Calculations on AlIn3Sc3N7 [#8] (+3% biaxial strain in the (001) plane) with PBEsol yield a m_e* of 0.19 m_e.
With PET-OMat-S (machine-learned potential), we obtain for pyrite-type RuS2 a Hill-averaged shear modulus G_H of 113.1 GPa, a Young's modulus E in the Hill approximation of 275.7 GPa, a single-crystal elastic constant C11 of 390.2 GPa, a single-crystal elastic constant C12 of 50.11 GPa, a single-crystal elastic constant C44 of 85.60 GPa and a ν_VRH of 0.219.
With r2SCAN, we obtain for ordered Mg0.5Zn0.5S0.75Se0.25 [#156] (+1.6% biaxial strain in the (10-10) plane) a m_e* of 0.22 m_e.
With r2SCAN, we obtain for K4CdP2 [R-3m] (-1.6% uniaxial strain along [11-20]) (remark: doubtful) a mean high-frequency relative permittivity of 4.460 and an isotropically averaged refractive index n(λ → ∞) of 2.112.
Calculations on ordered Hf0.5Zr0.5NiAl [#189] with PET-OMat-S (machine-learned potential) yield a softest optical mode frequency at q = 0 (negative if unstable) of -25.99 cm^-1.
With PBEsol, we obtain for Al3CuAg [#8] a mean density of states in a window of roughly ±0.2 eV centred on E_F of 0.319 states/eV per atom.
Calculations on rock-salt LiI with PET-MAD-S 1.6 (machine-learned potential) yield an E_form of -1.5 eV atom⁻¹. Experiment gives it a formation enthalpy of -64.6 kcal/mol (NaCl type, 298 K).
With PBE, we obtain for cubic perovskite PbCsF3 (+0.75% biaxial strain in the (001) plane) an E_strained − E_unstrained of 0.430 meV atom⁻¹ and a half-trace of the in-plane stress tensor (compression negative) of 0.653 GPa.
With PBEsol, we obtain for beta-tridymite SiO2 [#194] (+1.6% uniaxial strain along [0001]) an average transverse strain of -0.428 %.
Calculations on ordered Sn0.25Si0.75O2 [#5] (on the lattice of GeSi3O8) with PBEsol yield a mean distance to the closest neighbouring atom of 1.652 angstrom and an avg. NN distance at the Sn site (4 neighbors) of 1.945 angstrom.
Calculations on ordered Ge0.375Si0.625 [#35] with AM05 (remark: without LO-TO splitting) yield a highest optical phonon frequency at Γ of 481 cm^-1.
With PBEsol, we obtain for MoTi2CN2 [#164] an E_form of -1.2 eV atom⁻¹.
Calculations on ordered Ca0.5Sr0.5HfO3 [#123] with SevenNet-l3i5 (machine-learned potential) yield a softest optical mode frequency at q = 0 (negative if unstable) of -179.5 cm^-1.
With PBEsol, we obtain for β-SiC (+3% biaxial strain in the (111) plane) a directional harmonic mean hole mass ⟨1/m_h*⟩⁻¹ of 0.498 m_e. Experimentally, unstrained SiC (3C, F-43m) has a hole mass of 0.45 m_e.
With AM05, we obtain for ZnGeN2 [R3m] (on the lattice of ZnSiN2) a computed band gap of 0.0 eV. In experiments on unstrained ZnGeN2 (beta-NaFeO2-type orthorhombic, Pna21), the band gap is 3.4 eV (powder, UV-vis diffuse reflectance).
With PBE, we obtain for CoFeK2Se4 [#5] a cell volume per atom of 27 A^3/atom.
Calculations on SnPbCsI5 [#69] with PET-OMAD-S (machine-learned potential) yield a cell volume per atom of 39 A^3/atom.
Calculations on BiInCu4 [#187] with PET-OMat-S (machine-learned potential) yield a softest optical mode frequency at q = 0 (negative if unstable) of -51.15 cm^-1.
Calculations on an ultrathin sheet of Bi2Te2Se (+1.5% biaxial strain in its plane) with HSE06@PBE yield an electron affinity (EA) of 4.5 eV.
With LDA, we obtain for Ga3O4 [#227] (remark: doubtful: it includes the strain energy of another functional's geometry) an E_form of -1.9 eV atom⁻¹.
With PBEsol, we obtain for K2NiF4-type Ca2GeO4 an a-axis length of 3.740 angstrom, a cell parameter along the c axis of 11.64 angstrom, a mass per unit volume of 4.422 g/cc, a mean distance to the closest neighbouring atom of 1.980 angstrom, a shortest bond length from O to its first coordination sphere of 1.870 angstrom and a maximum distance from O to its first-shell neighbors of 1.891 angstrom. Measurements on Ca2GeO4 (I4/mmm) find a = 3.7, c = 11.88 Å (K2NiF4 type, 298 K, X-ray powder diffraction) and a density of 4.42 g/cm³ (K2NiF4 type, 298 K, X-ray density, X-ray powder diffraction).
Calculations on MoTiCa2O6 [#123] (on the lattice of Ca2TiMnO6) with PBE yield a computed band gap of 0.0 eV.
Calculations on NiCoMoSi3 [#160] with PBEsol yield a mean density of states in a window of roughly ±0.2 eV centred on E_F of 0.647 states/eV per atom.
Calculations on PdLi2P2O7 [#74] (+0.75% uniaxial strain along [100]) with PBE yield an E_strained − E_unstrained of 0.035 meV atom⁻¹ and a uniaxial stress (tension positive) of 0.185 GPa.
With rev-vdW-DF2, we obtain for SbB3N4 [Pmm2] a mass per unit volume of 3.273 g/cc, a mean distance to the closest neighbouring atom of 1.485 angstrom, an a-axis length of 2.640 angstrom, a cell length b of 6.535 angstrom, a cell parameter along the c axis of 6.181 angstrom and an avg. NN distance at the Sb site (3 neighbors) of 2.250 angstrom.
With LAK, we obtain for WSnSe4 [P-6m2] (remark: doubtful: it includes the strain energy of another functional's geometry) an E_form of -0.1 eV atom⁻¹.
With CHGNet 0.3.0 (machine-learned potential), we obtain for Cr2Te3 [#163] (+3% biaxial strain in the (0001) plane, other dimensions held) an E_strained − E_unstrained of 7.589 meV atom⁻¹ and a half-trace of the in-plane stress tensor (compression negative) of 1.374 GPa.
With PBE, we obtain for Zr5C2N3 [#166] (-1.5% biaxial strain in the (0001) plane) a cell volume per atom of 12 A^3/atom.
With LDA, we obtain for GeSc2Se2Te2 [#44] (-1% biaxial strain in the (001) plane) a cell volume per atom of 24 A^3/atom.
Calculations on SnSi5Ge6 [#115] with PBEsol yield an a-axis length of 3.988 angstrom, a cell parameter along the c axis of 16.97 angstrom, a mass per unit volume of 4.276 g/cc and a mean distance to the closest neighbouring atom of 2.431 angstrom.
Calculations on CoFe4Mn3 [#12] with LDA (remark: doubtful: it includes the strain energy of another functional's geometry) yield an E_form of 0.1 eV atom⁻¹.
With PBE, we obtain for Ga6AgIr [#187] (at 6 GPa) a mean density of states in a window of roughly ±0.2 eV centred on E_F of 0.382 states/eV per atom.